Simulation summary

compound & space group & case & functional & remark & result & measured \\
\hline
tetragonal RuAl₂ intermetallic & No. 139 & Pd substituting for Al, 25% Pd doping & revM06 & - & computed energy of the lowest unoccupied state relative to the highest occupied state 0.000 eV & - \\
triclinic As₄Ga₇NP₂ & No. 1 & neutral Ga vacancy (site 4 of 7), calculated in a cell of 28 atoms & r2SCAN+D3(BJ)-ATM & doubtful: the cells may differ in a second way, such as a distortion that only some of them made, so their differences needn't come from the stated change & computed largest eigenvalue gap in the neighborhood of the Fermi level 0.686 eV & - \\
LaRhBN & P4/nmm & (001) surface, 22.4 Å film & r2SCAN+SOC & doubtful: it includes the strain energy of another functional's geometry & specific surface energy 1.0 J m-2 & - \\
orthorhombic BaCu₂Al₃ intermetallic & No. 63 & Ni substituting for Cu, site fraction 1/8 & HSE06 hybrid DFT & - & density of states within about 0.4 eV of the Fermi energy 0.248 states/eV per atom & - \\
rhombohedral ordered Cs₀.₂Rb₀.₈I & No. 166 & (112̄0) surface, film thickness 5.2 Å & r2SCAN meta-GGA & - & specific surface energy 0.2 J m-2 & - \\
orthorhombic GaMg₂N₄P & No. 31 & As substituting for N (site 3 of 3), site fraction 1/16 & r2SCAN meta-GGA & - & lattice parameter a 6.272 angstrom; cell length b 5.762 angstrom; c 5.119 angstrom; average distance from the dopant atom to the nearest neighboring atom 2.199 angstrom; relative change in mean atomic volume 5.299 % & - \\
chromium gallium carbide MAX phase & - & Be substituting for Ga, site fraction 1/8 & r2SCAN meta-GGA & - & density of states within about 0.4 eV of the Fermi energy 0.755 states/eV per atom & - \\
orthorhombic ordered MgMnTe₀.₅Se₁.₅ & No. 42 & - & DFT (PBEsol) & not the ground state & Debye characteristic temperature from elastic data 200.2 K & - \\
AuCu7Sn8 & P2/m & neutral Cu vacancy (site 4 of 5), 32-atom cell, from the pure elements & HSE06 hybrid DFT & doubtful: it includes the strain energy of another functional's geometry & energy of formation 0.6 eV & - \\
Hg3ZnTe4 & R3m & - & HISS & - & computed lowest direct band-gap energy E_dir 0.562 eV & - \\
Ga2AlP2As & P1 & neutral Ga vacancy (site 3 of 4), 24-atom cell & r2SCAN meta-GGA & - & mean outward relaxation of the nearest neighbours around the defect -0.041 angstrom; maximum atomic displacement in the host lattice 0.158 angstrom & - \\
tetragonal silver tin antimonide (Ag₆SnSb) & No. 123 & Mg substituting for Sn, site fraction 1/4 & PET-OMat-S (machine-learned potential) & - & substitution energy -0.6 eV & - \\
FeGa & R-3m & Os substituting for Fe (site 2 of 3), 1 in 13 & DFT (PBEsol) & - & lattice parameter a 12.26 angstrom; c 7.632 angstrom; mean distance between the dopant and its 12 nearest neighbours 2.602 angstrom; relative change in mean atomic volume 1.356 % & - \\
ZnSnSbBi & - & (11-20) film, about 9 Å thick (on the ordered crystal's own axes), with P for the outermost Bi & BEEF-vdW & - & VBM depth below vacuum 4.9 eV & - \\
tetragonal HfCuAl₂ intermetallic & No. 123 & vanadium substituting for Hf, site fraction 1/8 & HSE06 hybrid DFT & - & substitution energy 0.8 eV & - \\
monoclinic ordered Cd₀.₈Zn₀.₂S₀.₆Se₀.₄ & No. 8 & neutral Se vacancy (next to 4 Cd), vs. pure elements, 30 atoms/cell & DFT-LDA & doubtful: it includes the strain energy of another functional's geometry & energy of formation 2.9 eV & - \\
orthorhombic Sr₂PdAuIn₄ intermetallic & No. 38 & - & HSEsol & - & density of states within about 0.2 eV of the Fermi energy 0.341 states/eV per atom & - \\
tetragonal lanthanum iridium nickel phosphide (La₂Ir₃NiP₄) & No. 115 & neutral La vacancy, vs. pure elements, 40 atoms/cell & r2SCAN+rVV10 & doubtful: it includes the strain energy of another functional's geometry & energy of formation 5.4 eV & - \\
trigonal InSiTe₃ & No. 162 & Cd substituting for Si, site fraction 1/6 & HSE06 hybrid DFT & doubtful: it includes the strain energy of another functional's geometry & substitution energy 1.8 eV & - \\
tetragonal Ca₃Pt₄Ga₄ intermetallic & No. 121 & - & r2SCAN meta-GGA & - & lattice parameter a 7.701 angstrom; c 7.697 angstrom & - \\
trigonal calcium cobalt phosphide (CaCo₂P₂) & No. 154 & - & HISS & doubtful: the k-points may have missed a band edge, or a crossing of bands & computed largest eigenvalue gap in the neighborhood of the Fermi level 0.903 eV; computed energy of the lowest unoccupied state relative to the highest occupied state 0.903 eV & - \\
hexagonal WRh₃ intermetallic & No. 194 & Mg substituting for W, site fraction 1/6 & optB88-vdW & - & density of states within about 0.4 eV of the Fermi energy 0.724 states/eV per atom & - \\
chromium palladium phosphide (CrPdP) & - & slab model of the (101̄0) surface, ca. 11 Å thick, outermost chromium exchanged for tungsten & DFT (PBEsol) & - & magnetic moment 0.6 μ_B/atom & - \\
cubic cobalt gallium germanide (CoGaGe) & No. 216 & (110) surface, film thickness 9.8 Å & HSE06 hybrid DFT & - & computed electronic band gap 0.0 eV & - \\
monoclinic cesium lithium cadmium oxide (CsLiCd₃O₄) & No. 8 & - & DFT (PBEsol) & - & computed largest eigenvalue gap in the neighborhood of the Fermi level 0.972 eV; computed energy of the lowest unoccupied state relative to the highest occupied state 0.972 eV & - \\
trigonal ordered Sc₀.₁₂₅In₀.₃₇₅Al₀.₅N & No. 156 & Ge substituting for In (site 3 of 3), site fraction 1/9 & r2SCAN meta-GGA & - & substitution energy -0.3 eV & - \\
hexagonal NP₂W₃ & No. 190 & - & rSCAN & doubtful: it includes the strain energy of another functional's geometry & formation enthalpy -0.1 eV per atom & - \\
TiVCoAl & F-43m & (110) surface, 6.3 Å film & r2SCAN meta-GGA & doubtful & mean nearest-neighbour distance 2.518 angstrom; extent of the slab's atomic coordinates along the surface normal 4.499 angstrom; minimum distance between any two atoms 2.419 angstrom & - \\
orthorhombic iron iridium boride (FeIrB) & No. 43 & - & r2SCAN meta-GGA & - & density of states within about 0.4 eV of the Fermi energy 0.472 states/eV per atom; spin polarization near E_F -54.03 %; maximum atom-resolved spin moment 2.971 μB & - \\
tetragonal ordered PbS₀.₅Se₀.₅ & No. 141 & (101) surface, film thickness 10.7 Å & optB86b-vdW & - & computed electronic band gap 1.1 eV & bulk PbS0.5Se0.5 (alloy, Fm-3m): band gap = 0.33 eV (300 K) \\
monoclinic Ni₄Al intermetallic & No. 12 & Si substituting for Al, site fraction 1/6 & DFT (PBEsol) & - & substitution energy -0.2 eV & - \\
monoclinic indium gallium selenide (InGaSe₃) & No. 12 & atomically thin sheet, number of layers: 2 & EV93 & - & electron affinity (EA) 4.4 eV & - \\